At the DFT-HSE06 level, akimotoite (magnesium metasilicate) shows a calculated direct band gap of 8.139 eV. Experimentally, MgSiO3 (enstatite, Pbca) has a band gap of 8.8 eV (300 K, normal-incidence specular reflectance).
At the DFT-PBEsol level, the platinum tin niobium sulfide PtSn2Nb2S10 (Cm, #8) ([001]–[010] shear strain: +4.5%) (remark: doubtful: the cells may differ in a second way, such as a distortion that only some of them made, so their differences needn't come from the stated change) shows a calculated direct band gap of 0.276 eV.
At the HSE06@PBE level, Br2F2PbSn (P4mm, #99) shows a calculated direct band gap of 3.151 eV.
At the WC level, cassiterite (tin dioxide) ((001)-plane biaxial strain: +1%) shows a calculated direct band gap of 0.467 eV. Experimentally, unstrained SnO2 (P42/mnm) has a band gap of 3.6 eV (bulk).
At the HSEsol level, calcium fluoride (CaF2) (P42/mnm, #136) shows a calculated direct band gap of 8.945 eV. Experiment gives CaF2 (fluorite, Fm-3m) a smallest direct gap of 11.7 eV (single crystal, Γ15-Γ1 interband transition, above exciton peak, reflection spectra).
According to mBJ, the magnesium zinc gallium oxide MgZnGa4O8 (F-43m, #216) has a calculated direct band gap of 4.862 eV. In the lab, Zn0.5Mg0.5Ga2O4 (alloy, spinel, Fd-3m) shows an optical gap of 4.75 eV (single crystal, 298 K, direct, from α² extrapolation, optical absorption).
According to BLYP, the cadmium zinc oxide CdZn3O4 (Pm, #6) has a calculated direct band gap of 0.417 eV. As measured, CdZn3O4 (alloy, P63mc) has a band gap of 2.46 eV (film, near-band-edge luminescence).
According to DFT-HSE06, a 2D sheet of I2Li4O (under an in-plane biaxial strain of +1.5%) has a calculated direct band gap of 5.588 eV.
At the PBE+D3(BJ) level, corderoite (Cl2Hg3S2) (at 1 GPa) shows a calculated direct band gap of 2.057 eV. In experiments on Cl2Hg3S2 (I213) at ambient pressure, the optical gap is 3.2 eV.
At the HSE06@PBE level, B2HgO6Sr2 (R-3m, #166) ((0001)-plane biaxial strain: -2%) shows a calculated direct band gap of 3.152 eV.
According to PBE0@PBE, Cd3Mg3SeTe5 (P3m1, #156) has a calculated direct band gap of 2.120 eV.
According to HSE06@PBE, the cadmium zinc telluride CdZnTe2 (P3m1, #156) has a calculated direct band gap of 1.585 eV.
At the DFT-PBE level, the cadmium zinc sulfide CdZn3S4 (P3m1, #156) (uniaxial [0001] strain of +0.8%) shows a calculated direct band gap of 1.477 eV. Experimentally, Cd0.25Zn0.75S (alloy, P63mc) has a band gap of 3.2 eV (film, optical absorption).
At the DFT-r2SCAN level, a 2D sheet of tungsten molybdenum telluride WMoTe4 shows a calculated direct band gap of 1.113 eV.
At the rev-vdW-DF2 level, GeO4Pb3 (Cm, #8) (in the unit cell of Sn3GeO4) shows a calculated direct band gap of 1.639 eV.
At the DFT-PBE level, ZnSiN2 (R3m) shows a calculated direct band gap of 0.637 eV.